orthorhombic N5Ta3(001) (10.2 Å film) was studied in DFT (PBEsol), where its electron affinity equals 3.61 eV.
A free-standing 2D crystal of rhombohedral Ga2SeTe (R3m, #160) (4 layers) was studied in PBE+D3(BJ) (remark: doubtful), where its ionization energy equals 5.40 eV.
The (010) surface of Si2N2O (Cmc21) (5.5 Å film) was studied in DFT (PBE), where its ionization energy equals 6.37 eV.
Within HSE06@PBE, B4 MgO(10-10) (8.6 Å film) is found to have an electron affinity of 2.40 eV. Measurements on MgO (Fm-3m) find an electron affinity of 1 eV.
Within non-SCC DFTB+LJ (tight binding), wurtzite BN(10-10) (13.3 Å film) is found to have a surface energy of 1.16 J/m².
A free-standing 2D crystal of monoclinic CdZnCl4 (cadmium zinc chloride) (C2/m, #12) (1 layer) was studied in PBEsol+D3(BJ), where its electron affinity equals 3.76 eV.
tetragonal AlCu intermetallic (P4/mmm, #123) was studied in PET-OMAD-S (machine-learned potential), where its volume equals 13.0 Å³ per atom. As measured, AlCu (C2/m) has a volume of 14.03 Å³/atom (diffraction).
A neutral tellurium vacancy defect in rhombohedral Cd4SeTe3 (R3m, #160) (under -3% of biaxial strain in the (111) plane, 32-atom cell) was studied in DFT-LDA, where its theoretical widest gap near the Fermi level equals 0.994 eV and its theoretical gap between filled and empty levels equals 0.994 eV.
A (010) slab of orthorhombic Li3AuS2 (lithium gold sulfide) (Ibam, #72) (5.6 Å film) was studied in PET-OMAD-S (machine-learned potential), where its surface energy equals 0.61 J/m².
A (001) slab of monoclinic ZnSnO3 (zinc tin oxide) (C2/m, #12) (17.6 Å film) was studied in HSE06@PBE, where its electron affinity equals 6.12 eV.
L12 FePd3(111) (6.6 Å film) was studied in MACE-MPA-0 (machine-learned potential), where its surface energy equals 1.40 J/m².
zinc-blende HgSe(110) (F-43m, #216) (13.0 Å film) was studied in DFT (PBEsol), where its theoretical smallest direct gap equals 0.216 eV. In experiments on bulk HgSe (F-43m), the band gap is 0.0 eV (zero-gap material).
A neutral P-on-Al antisite in zinc-blende AlP (F-43m) (32-atom cell) was studied in HSE06 hybrid DFT, where its theoretical widest gap near the Fermi level equals 1.360 eV and its theoretical gap between filled and empty levels equals 0.408 eV. Measurements on undoped AlP (F-43m) find a band gap of 2.45 eV (300 K).
Within PET-OMat-S (machine-learned potential), a neutral ruthenium-on-nickel antisite in tetragonal RuNiAl3 intermetallic (I4mm, #107) (25-atom cell, from the pure elements) is found to have a formation energy of -0.27 eV.
HfB2 (Cmmm) was studied in DFT (PBEsol), where its density of states within about 0.4 eV of the Fermi level equals 0.091 states/eV per atom, its Drude plasma energy (mean over directions) equals 4.709 eV and its resistivity times mean free path, ρλ (mean over directions) equals 21.81 10⁻¹⁶ Ω m².
Within PBE+D3(BJ), hexagonal SSeSn (P63mc, #186) is found to have a theoretical smallest direct gap of 0.921 eV.
Si substituting for Al in AlBN2 (P3m1) (1 in 9) was studied in DFT (PBEsol), where its lattice constant a equals 2.834 Å, its lattice constant c equals 4.683 Å, its mean distance from the doped site to its 4 nearest neighbours equals 1.744 Å and its change in volume per atom equals -0.805 %.
Within PBE+D3(BJ), a free-standing 2D crystal of orthorhombic MoSSe (Imm2, #44) (1 layer) is found to have a mean distance to the nearest neighbour of 2.442 Å, a height between the outermost atoms of 3.390 Å, a lattice constant a of 3.217 Å and a lattice constant b of 5.564 Å.
Bi substituting for Sn in Si2GeSn (R3m) (1 in 7) was studied in MACE-MPA-0 (machine-learned potential), where its substitution energy equals 0.73 eV.
cubic CV(001) (16.6 Å film) was studied in DFT (PBEsol), where its work function equals 4.36 eV. In experiments on CV (Fm-3m), the work function is 3.85 eV (298 K).
A free-standing 2D crystal of β-InSe (3 layers) was studied in PBE+D3(BJ), where its cleavage energy equals 0.30 J/m².
Within MACE-MPA-0 (machine-learned potential), trigonal WAlN2 (tungsten aluminum nitride) (P3m1, #156) is found to have a bulk modulus of 229 GPa.
The (11-20) surface of InAl2P3 (P3m1) (4.0 Å film) was studied in HSE06@PBE, where its theoretical band gap equals 2.91 eV.
monoclinic O10Sb2TaV (Cm, #8) was studied in DFT-LDA (remark: doubtful), where its electron effective mass equals 0.64 electron masses.
Within r2SCAN meta-GGA, zinc-blende InP is found to have a volume of 25.8 Å³ per atom. When InP (F-43m) is measured, the volume is 25.27 Å³/atom (diffraction).
A (110) slab of tetragonal Mg2CdZnO4 (magnesium cadmium zinc oxide) (P4mm, #99) (11.0 Å film) was studied in PBE0@PBE, where its ionization energy equals 6.20 eV.
A neutral gallium vacancy defect in rhombohedral LuIn2GaO6 (lutetium indium gallium oxide) (R3, #146) (40-atom cell, from the pure elements) was studied in r2SCAN meta-GGA, where its formation energy equals 10.46 eV.
A free-standing 2D crystal of monoclinic SSb4Se2Te3 (Cm, #8) (1 layer) was studied in PET-OMat-S+D3(BJ) (machine-learned potential), where its formation energy equals -0.12 eV per atom.
Within DFT-LDA, rhombohedral AsP(11-20) (R3m, #160) (9.1 Å film) (remark: doubtful: it includes the strain energy of another functional's geometry) is found to have a surface energy of 0.72 J/m².
Within DFT (PBEsol), α-quartz GeO2 is found to have a lattice constant a of 4.980 Å, a lattice constant c of 5.717 Å and a density of 4.245 g/cm³. Experimentally, it has a = 4.99, c = 5.65 Å (α, quartz type (C8)) and a density of 4.25 g/cm³ (hexagonal, 298 K).
Within DFT (PBEsol), the (10-10) surface of HfZrC2 (R-3m) (3.8 Å film) is found to have a surface energy of 3.02 J/m².
orthorhombic PtPd3Ni2Si3 (platinum palladium nickel silicide) (Amm2, #38) was studied in DFT (PBEsol), where its lowest optical phonon at the zone centre (negative if imaginary) equals 82.90 cm⁻¹.